Crystal & Symmetry & Case & Theory & Cell volume per atom [Å³ per atom] & observed \\
\hline
Co5Pt & R32 & - & r2SCAN meta-GGA & 11.6 & - \\
MgZr₅V₄F₃₀ & R3̄ & - & r2SCAN+U & 16.3 & - \\
Na₂PbBr₄ & Fd3̄m & - & r2SCAN+rVV10 & 33.2 & - \\
Cs2Ag2TiS4 & P42/mcm & - & GGA-PBE & 28.9 & volume 27.35 Å³/atom (153 K, diffraction) \\
Mg₂MnWO₆ & R3 & - & r2SCAN+U & 10.8 & - \\
Cs₂Pt & P6₃/mmc & - & HSEsol & 36.0 & - \\
Sb₂O₅ & C2/c & spin polarization neglected & r2SCAN+U & 11.5 & Sb2O5 (C2/c): volume 11.37 Å³/atom (diffraction) \\
Tl₂ZnSiSe₄ & I4̄2m & - & r2SCAN+rVV10 & 25.5 & - \\